Ca5(HAsO4)2(AsO4)2·4H2O (C2/c): theory against experiment

### Density
| source | value | notes |
|---|---|---|
| measured | 3.04 g/cm³ | sainfeldite |
| measured | 3 g/cm³ | sainfeldite, X-ray density from cell |
| r2SCAN | 2.99 g/cm³ | calculated |

### Volume
| source | value | notes |
|---|---|---|
| measured | 11.96 Å³/atom | diffraction |
| r2SCAN | 11.82 Å³/atom | calculated |